DFT results

Compound	Symmetry	System	experiment	Theory	Calculated E_gap [eV]
Ca₃Cu₂O₄Cl₂	I4/mmm, No. 139	+2.4% uniaxial strain along [001]	unstrained Ca3Cu2O4Cl2 (I4/mmm): band gap 1.4 eV (single crystal, 77 K, scanning tunnelling spectroscopy)	r2SCAN meta-GGA	0.0
LuNbO4	P-4m2	at 10 GPa	-	mBJ	2.0
Mo₄S₇Se	Cm, No. 8	-	-	HSE06@PBE	1.4
FeAlF5	Immm	-	-	GGA-PBEsol	0.4